Simulation summary

| formula | space group | system | method | remark | result | experiment |
|---|---|---|---|---|---|---|
| YAlN2 | P-4m2 | - | MACE-MPA-0+D3(BJ) (machine-learned potential) | - | mean atomic volume 13.9 Å^3/atom | - |
| CaSi6N8 | Imm2 | - | PET-OMat-S (machine-learned potential) | - | mean atomic volume 12.0 Å^3/atom | - |
| InGa2Sb2As | P3m1 | - | PBEsol | - | formation enthalpy -0.10 eV/atom | - |
| WO3 | Cmcm | - | PBE | doubtful | minimum first-shell coordination distance d_min of O 1.779 Å | - |
| 15R-ZnS | - | - | HSE06 | - | calculated minimum direct band gap 3.493 eV | ZnS (sphalerite, F-43m): band gap 3.6 eV |
| TaWMo3P5 | P3m1 | - | PBEsol | - | cell parameter a 3.221 Å; c 16.05 Å; D_calc 9.295 g/cc; ⟨d_NN⟩ 2.450 Å; minimum first-shell coordination distance d_min of W 2.445 Å; longest W–neighbour distance in the first coordination sphere 2.450 Å | - |
| ordered MoS0.25Se1.75 | Cm | at p = 2 GPa | PBE0@PBE | - | calculated minimum direct band gap 2.220 eV | - |
| Y3Ga2Al3N8 | Cm | - | PBEsol | - | calculated minimum direct band gap 1.097 eV | - |
| KAu5 | P6/mmm | - | LDA | without LO-TO splitting | highest Γ-point phonon frequency 185 cm-1 | - |
| TlAl2P3 | I-4m2 | - | LDA | - | elastic stiffness constant C13 60.39 GPa; elastic stiffness constant C33 109.8 GPa; elastic stiffness constant C44 52.24 GPa; Poisson's ratio from the Hill-averaged bulk and shear moduli 0.281; speed of sound (longitudinal, polycrystalline) 5.468 km/s; transverse acoustic velocity v_T in polycrystalline form 3.018 km/s | - |
| Cs2PtF6 | P-3m1 | - | RPBE | - | calculated minimum direct band gap 2.649 eV | - |
| GeSnO3 | Pm-3m | on the lattice of GeTiO3 | PBE0 | - | calculated minimum direct band gap 4.187 eV | - |
| Ta | Im-3m | +2% (001) biaxial strain, out-of-plane dimension fixed | PBE | - | average DOS within approximately ±0.2 eV of the Fermi level 1.414 states/eV per atom; ⟨v_F⟩ 5.586 10⁵ m/s; elastic strain energy 18.51 meV atom⁻¹; avg. in-plane stress (+ = tension) 7.730 GPa | - |
| ordered Mg0.5Cd0.5Cu2SiSe4 | Pm | (001) in-plane biaxial strain of +1% | PBE | - | m_e* 0.11 mₑ | - |
| ZrNCl | R-3m | at 4.5 GPa | SevenNet-0+D3(BJ) (machine-learned potential) | - | mean atomic volume 16.3 Å^3/atom | ZrNCl (R-3m) at ambient pressure: volume 17.29 Å³/atom (diffraction) |
| Fe2PtPd | I4/mmm | - | PET-OMat-S (machine-learned potential) | without LO-TO splitting | highest Γ-point phonon frequency 227 cm-1 | - |
| PbSnS2 | R-3m | keeping the PbSnSe2 lattice | PET-OMat-S (machine-learned potential) | without LO-TO splitting | highest Γ-point phonon frequency 197 cm-1 | - |
| InAlPSb | P3m1 | - | PBE+D3(BJ) | - | formation enthalpy -0.19 eV/atom | - |
| Cs2AgSbBr6 | I4/mmm | - | PBEsol | - | mean atomic volume 34.0 Å^3/atom | - |
| AgInI2 | I4/mcm | (110) in-plane biaxial strain of +2% | PBEsol | - | elastic strain energy 2.985 meV atom⁻¹; avg. in-plane stress (+ = tension) 0.748 GPa | - |
| InOF | Fddd | (010) in-plane biaxial strain of +0.75% | PBE | - | cell parameter a 7.195 Å; b-axis lattice constant 8.411 Å; c 10.40 Å; D_calc 6.325 g/cc; ⟨d_NN⟩ 2.166 Å; minimum first-shell coordination distance d_min of F 2.154 Å | InOF (Fddd): a = 7.039, b = 8.356, c = 10.186 Å (diffraction, on the paper's own axes); unstrained InOF (Fddd): density 6.6 g/cm³ |
| In4Te2SeS | P3m1 | - | PBE+D3(BJ) | - | mean atomic volume 31.8 Å^3/atom | - |
| PtNi3Si4 | Pm | (001) in-plane biaxial strain of +1% | PBEsol | - | mean atomic volume 12.7 Å^3/atom | - |
| Mn2AuPdNi4 | Pmmm | - | MACE-MPA-0 (machine-learned potential) | without LO-TO splitting | highest Γ-point phonon frequency 238 cm-1 | - |
| CdZn3S2Se2 | R3m | - | PBEsol | - | m_e* 0.11 mₑ | - |
| AlGaNSb | Pc | under uniaxial strain of +1.5% in the [001] direction | PBE | - | average DOS within approximately ±0.4 eV of the Fermi level 0.105 states/eV per atom; elastic strain energy 1.802 meV atom⁻¹; applied uniaxial stress (σ > 0 for tension) 2.157 GPa | - |
| L10 AuAg | P4/mmm | -3% uniaxial strain along [100] | EAM (force field) | without LO-TO splitting | highest Γ-point phonon frequency 155 cm-1 | - |
| In2AlP2Sb | I-4m2 | +1.5% (001) biaxial strain, out-of-plane dimension fixed | LDA | - | lowest zone-center optical phonon frequency (negative if imaginary) 46.80 cm-1 | - |
| CdV2O6 | C2/m | - | PBEsol | - | D_calc 4.111 g/cc; ⟨d_NN⟩ 1.767 Å; cell parameter a 10.06 Å; b-axis lattice constant 3.578 Å; c 7.116 Å; β angle of the conventional unit cell 101.8 ° | density 4280 kg/m³, a = 9.37, c = 6.955 Å (powder X-ray diffraction, on the paper's own axes) |
| Sn3As4 | P63/m | - | PET-OMAD-S (machine-learned potential) | - | formation enthalpy 0.17 eV/atom | - |
| BaNa2S2 | P-3m1 | - | PBEsol | - | hole effective mass (harmonic mean over directions) 0.918 mₑ; G_Hill 21.46 GPa; isotropic Young's modulus in the Voigt–Reuss–Hill (VRH) scheme 53.95 GPa; elastic stiffness constant C11 64.74 GPa; elastic stiffness constant C12 22.37 GPa | - |
| CsCl-type RuAl | - | - | LDA | - | average DOS within approximately ±0.2 eV of the Fermi level 0.770 states/eV per atom; ⟨v_F⟩ 5.717 10⁵ m/s; G_Hill 118.0 GPa; isotropic Young's modulus in the Voigt–Reuss–Hill (VRH) scheme 302.6 GPa; elastic stiffness constant C11 353.2 GPa; elastic stiffness constant C12 170.0 GPa | shear modulus 106 GPa (polycrystal, experimental column of Table 8), Young's modulus 267 GPa (B2) |